Formula; Space group; Case; measured; Method; Remark; Volume [Å^3/atom]
Rb2BaZn2S4; P-1; -; -; r²SCAN; -; 29.1
monoclinic InTlK2Sb2; Cm; -; -; LDA; -; 34.2
monoclinic PdHf2Si2; C2/m; -; -; r²SCAN; -; 16.6
tetragonal Au2NpGe2; I4/mmm; -; -; r²SCAN; "not the ground state; doubtful: the cell isn't fully relaxed"; 20.0
PbHgSe2; C2/m; -; -; PBEsol; -; 25.5
orthorhombic Ag3GeS4; Pmn21; +1% uniaxial strain along [001]; -; r²SCAN; -; 22.3
rock-salt InAs; Fm-3m; at 4 GPa; InAs (F-43m) at ambient pressure: volume = 27.79 Å³/atom (diffraction); MS1; -; 21.8
tetragonal Zn4RbAs3; P4/mmm; -; volume = 22.52 Å³/atom (200 K, diffraction); MACE-MPA-0 (machine-learned potential); -; 23.5